Calculations on sodium chromium oxide (NaCrO2) in C2/m (+2.25% shear, axes [010] and [001]) with MACE-MPA-0+D3(BJ) (machine-learned potential) yield an energy relative to the unstrained cell of 1.043 meV/atom and a shear stress of 1.399 GPa.
Calculations on magnesium zinc tungsten oxide (MgZnW2O8) in P2 (+1% strain applied along the [001] axis) with DFT (PBEsol) yield a lattice constant a of 4.668 Å, a lattice constant b of 5.681 Å, a lattice constant c of 4.979 Å, a density of 7.362 g/cm³, a mean distance to the nearest neighbour of 1.883 Å and a shortest distance from Mg to its first shell of neighbours of 2.069 Å.
Calculations on yttrium gallium aluminum nitride (YGaAlN3) in Cm with HSE06@PBE yield a calculated band gap of 3.73 eV.
Calculations on lithium iron chloride (Li2FeCl4) in Cmmm with HSE06 hybrid DFT yield a largest spin moment on one atom of 3.588 μB.
Calculations on CdHfSi2O7 in C2 (-2.4% (100) biaxial strain) with PET-OMat-S (machine-learned potential) yield a volume of 12.2 Å³/atom.
Calculations on Ag2Cu2PBr in P4mm (at the lattice parameters of Ag2Cu2PCl) with r2SCAN meta-GGA (remark: doubtful: it relaxed to a cell whose proportions differ from the given one's by over 8%) yield a density of states within about 0.2 eV of the Fermi level of 0.110 states/eV per atom.
Calculations on beta-NiMn (under 4 GPa pressure) with DFT (PBEsol) yield a lattice constant a of 2.849 Å, a density of 8.161 g/cm³, a mean distance to the nearest neighbour of 2.467 Å, a shortest distance from Mn to its first shell of neighbours of 2.467 Å, a longest distance from Mn to its first shell of neighbours of 2.467 Å and a change in volume of -2.068 %. Experiment gives NiMn (Pm-3m) at ambient pressure a = 2.98 Å (diffraction).
With HSE06 hybrid DFT, we obtain for In2SSe2 in P-3m1 (-2% (0001) biaxial strain) a calculated smallest direct gap of 1.235 eV.
With PET-OMAD-S (machine-learned potential), we obtain for Sn2GeSi5 in Cmm2 a bulk modulus of 69 GPa.
Calculations on WMoS2Se2 in P-6m2 (+3.6% (0001) biaxial strain, out-of-plane dimension fixed) with GFN1-xTB (tight binding) (remark: doubtful: it relaxed to a cell whose proportions differ from the given one's by over 8%; without LO-TO splitting) yield a top optical phonon of 377 cm-1.
With MACE-MPA-0 (machine-learned potential), we obtain for BaSr2Sn3O9 in P4/mmm (+1.5% biaxial strain in the (001) plane) an energy relative to the unstrained cell of 5.618 meV/atom and a mean in-plane stress, positive in tension of 4.103 GPa.
Calculations on wurtzite SiGe (-1.2% (11-20) biaxial strain) with Tersoff (force field) yield a volume of 20.9 Å³/atom.
Calculations on intermetallic ZnTiRh2 in Fm-3m with r2SCAN meta-GGA yield a density of 9.594 g/cm³, a mean distance to the nearest neighbour of 2.618 Å, a lattice constant a of 6.045 Å and a mean distance from the Rh site to its 8 nearest neighbours of 2.618 Å.
Calculations on MgGa2GeN4 in Pmm2 (-1% biaxial strain in the (001) plane) with PET-MAD-S 1.6 (machine-learned potential) yield a lowest optical phonon at the zone centre (negative if imaginary) of 140.5 cm⁻¹.
With DFT (PBE), we obtain for spinel CuCo2Se4 in Fd-3m a volume of 18.0 Å³/atom.
With EAM (force field), we obtain for Ag2CuAl2 in R3m a bulk modulus of 105 GPa.